Simulation summary

Q: What does MACE-MPA-0 (machine-learned potential) give for rhombohedral Ta₂FeZn₃ (space group R3̄m, No. 166) (remark: not the ground state)?
A: The compression modulus is 164 GPa.

Task: estimate the PET-MAD-S 1.6 (machine-learned potential) result for SnSi4Ge3C2 (space group Imm2).
Answer: compression modulus 106 GPa

Task: estimate the optB88-vdW result for OsPdBi (space group F-43m).
Answer: compression modulus 122 GPa

Q: What does PET-OMAD-S (machine-learned potential) give for Ca2Rh2Ag (space group Immm)?
A: The compression modulus is 83 GPa.

Q: What does GGA-PBEsol give for monoclinic Ni₅PdB₆ (space group Cm, No. 8)?
A: The compression modulus is 203 GPa.

Q: What does BEEF-vdW give for tetragonal BiInO₂S (space group P4mm, No. 99)?
A: The compression modulus is 79 GPa.

Q: What does GGA-PBEsol give for monoclinic CuAu₃Ag₈ (space group C2/m, No. 12)?
A: The compression modulus is 136 GPa.

Q: What does HSE give for tetragonal V₂Al (space group I4/mmm, No. 139)?
A: The compression modulus is 166 GPa.

Task: estimate the SevenNet-0 (machine-learned potential) result for tetragonal Ti₂SiGeO₈ (space group I4̄m2, No. 119).
Answer: compression modulus 228 GPa

Q: What does GGA-PBEsol give for LiTaIrIn (space group F-43m)?
A: The compression modulus is 179 GPa.

Q: What does GGA-PBEsol give for tetragonal Hf₃Pd (space group P4/mmm, No. 123)?
A: The compression modulus is 134 GPa.

Q: What does r²SCAN give for antifluorite magnesium germanide?
A: The compression modulus is 57 GPa.
Experiment gives it a bulk modulus of 54.6 GPa (single crystal, from measured single-crystal elastic constants).

Q: What does GGA-PBEsol give for monoclinic AuSbTe (space group C2/c, No. 15)?
A: The compression modulus is 38 GPa.

Q: What does GGA-PBEsol give for trigonal Cu₂GaAlO₄ (space group P3̄m1, No. 164)?
A: The compression modulus is 174 GPa.

Q: What does GGA-PBEsol give for SrAgZnAl2 (space group Imm2)?
A: The compression modulus is 61 GPa.

Q: What does GGA-PBEsol give for hexagonal CoGe₂Al₆ (space group P6̄2m, No. 189)?
A: The compression modulus is 96 GPa.